* Al(IO₃)₃ (space group P6₃): r²SCAN formation enthalpy -0.9 eV per atom
* Sr₂ScTaO₆ (space group P2₁/c): r²SCAN formation enthalpy -3.5 eV per atom
* La3Co4Si4 (space group Immm): r²SCAN formation enthalpy -0.5 eV per atom
* K3BiO4 (space group P-1): r²SCAN formation enthalpy -1.4 eV per atom
* Sr2ZnMoO6 (space group I4/m): r2SCAN+rVV10 formation enthalpy -2.7 eV per atom
* Mg₃Hg₂Se₅ (space group Imm2): r²SCAN formation enthalpy -1.0 eV per atom
* CaGa₂Te₄ (space group Cccm): r2SCAN+rVV10 formation enthalpy -0.8 eV per atom
* ZnMnSi2O6 (space group P21/c): r2SCAN+U formation enthalpy -2.6 eV per atom
* Bi₁₂TiO₂₀ (space group I23): r2SCANh formation enthalpy -1.4 eV per atom
* Mn₁₂Fe₁₇ (space group I4̄3m): r²SCAN formation enthalpy 0.2 eV per atom
* hexagonal FeInO3 (space group P63/mmc): r2SCAN+U formation enthalpy -1.8 eV per atom
* HfTaC (space group Pnma): r²SCAN formation enthalpy -0.7 eV per atom
* ZrFe₃Ge₂ (space group P6₃/mmc): r²SCAN formation enthalpy -0.3 eV per atom
* YSc₂N₃ (space group P3̄m1): r²SCAN formation enthalpy -2.1 eV per atom
* K2NaGaP2 (space group Ibam): HSE formation enthalpy -0.5 eV per atom
* NiAs-type BaO: r²SCAN formation enthalpy -2.7 eV per atom [lab value: BaO (NaCl type, Fm-3m): formation enthalpy = -553.5 kJ/mol (298 K)]
* Ag₂Al₂SeS₃ (space group C2): r²SCAN formation enthalpy -0.9 eV per atom
* LiOH (space group P4/nmm): HSE06+D3 formation enthalpy -1.7 eV per atom [lab value: formation enthalpy = -487.4 kJ/mol (powder, 298.15 K, solution calorimetry in water)]
* Sr3Co(CN)3 (space group P63/m): r²SCAN formation enthalpy -0.7 eV per atom
* Sr₂Pd₇ZnP₃ (space group I4̄m2): r²SCAN formation enthalpy -0.8 eV per atom
* Cr₂SiO₄ (space group Fddd): r2SCAN+U formation enthalpy -2.4 eV per atom
* Mo₃Cr₂MnB₄ (space group Pm): r²SCAN formation enthalpy -0.4 eV per atom
* InTeS₂ (space group R3̄m): r²SCAN formation enthalpy -0.4 eV per atom
* CaTiAs₂ (space group R3̄m): r²SCAN formation enthalpy -1.2 eV per atom